{"formula": "(100)-oriented TiNi2Pt10Zn3 surface", "sg": "P4/mmm, #123", "xc": "DFT (r2SCAN)", "surface energy per unit area [J/m2]": 2.05}
{"formula": "Rb5Ba3WSb3O16", "sg": "P1", "xc": "hybrid DFT (HSE06)", "computed bandgap [eV]": 4.71}
{"formula": "(010)-oriented Ta19Pt3Zn8 surface", "sg": "Cm, #8", "xc": "DFT (r2SCAN)", "surface energy per unit area [J/m2]": 2.32}
{"formula": "Y2Mo3N6", "sg": "P63/mcm", "xc": "r²SCANh", "magnetization M [Bohr magnetons per atom]": 0.00}
{"formula": "CuHfF7", "sg": "P21, #4", "xc": "r²SCAN+rVV10", "site magnetic moment (max.) [Bohr magnetons]": 1.25, "μ_0M [T]": 0.00, "energy advantage of parallel spin alignment over the best alternative arrangement [meV per magnetic atom]": -3}
{"formula": "Ti25Pd27Sn26", "sg": "R3", "xc": "DFT (r2SCAN)", "E_f [eV/atom]": -0.59}
{"formula": "Mg2Zr3N5", "sg": "C2/m", "xc": "OFR2", "cell volume per atom [Å^3/atom]": 11.4}
{"formula": "(0001)-oriented Ba3CrN3 surface", "sg": "P63/m, #176", "case": "spin-restricted", "xc": "DFT (r2SCAN)", "surface energy per unit area [J/m2]": 0.59}
{"formula": "BiGaF8", "sg": "C2/m, #12", "xc": "DD-r²SCANH with spin-orbit coupling", "difference between the lowest direct and fundamental band gaps (E_dir − E_g) in DD-r2SCANH [eV]": 0.07}
{"formula": "ScHf2Ge4VSe12", "sg": "Pm, #6", "xc": "r²SCAN+rVV10", "remark": "the magnetic order is undecided", "magnetization M [Bohr magnetons per atom]": 0.00}
{"formula": "AlCr3O6", "sg": "R3, #146", "xc": "DFT (r2SCAN)", "site magnetic moment (max.) [Bohr magnetons]": 2.42, "μ_0M [T]": 0.37, "energy advantage of parallel spin alignment over the best alternative arrangement [meV per magnetic atom]": -64.3}
{"formula": "IrBi2", "sg": "Pa-3", "xc": "DFT (r2SCAN)", "shear modulus G [GPa]": 21, "elastic modulus [GPa]": 59}
{"formula": "Ni5ZnTe2", "sg": "I4/mmm, #139", "xc": "DFT (r2SCAN)", "ρ [g/cm³]": 7.54, "energy relative to competing phases [meV per atom]": 16, "cohesive energy [eV/atom]": 3.84, "DOS(E_F) [per eV per atom]": 0.58}
{"formula": "BiMgSbO6", "sg": "P42nm", "case": "(110) surface", "xc": "DFT (r2SCAN)", "surface energy per unit area [J/m2]": 1.17}
{"formula": "Zr2N2Po", "sg": "C2/c, #15", "xc": "DFT (r2SCAN)", "E_f [eV/atom]": -1.54}
{"formula": "CsNbWO5F2", "sg": "P1, #1", "xc": "hybrid DFT (HSE06)", "computed bandgap [eV]": 4.19}
{"formula": "NaZr3Nb6N6S6", "sg": "P-31m, #162", "xc": "DFT (PBEsol)", "magnetization M [Bohr magnetons per atom]": 0.00}
{"formula": "GaSn2TaO6", "sg": "R3, #146", "xc": "DFT (r2SCAN)", "electronic contribution to the dielectric constant from r2SCAN": 4.39}
{"formula": "Cs20Ag2Cu8GeNb8MoTe40", "sg": "C2, #5", "xc": "DFT (r2SCAN)", "E_f [eV/atom]": -0.80}
{"formula": "MnScHf3N5", "sg": "Cm, #8", "xc": "DFT (r2SCAN)", "cell volume per atom [Å^3/atom]": 11.4}
{"formula": "Nb2O5", "sg": "C2/m, #12", "xc": "DFT (r2SCAN)", "cell volume per atom [Å^3/atom]": 13.7, "experiment": "Nb2O5 (C2/c): volume = 11.91 Å³/atom (diffraction)"}
{"formula": "Ga7P7H3Cl3", "sg": "C2/m, #12", "xc": "r²SCAN+rVV10", "cell volume per atom [Å^3/atom]": 19.9}
{"formula": "V3O7", "sg": "P21/c, #14", "xc": "r²SCAN+D4", "cell volume per atom [Å^3/atom]": 15.2}
{"formula": "Fe6GeB2", "sg": "Immm, #71", "xc": "DFT (r2SCAN)", "cell volume per atom [Å^3/atom]": 10.4}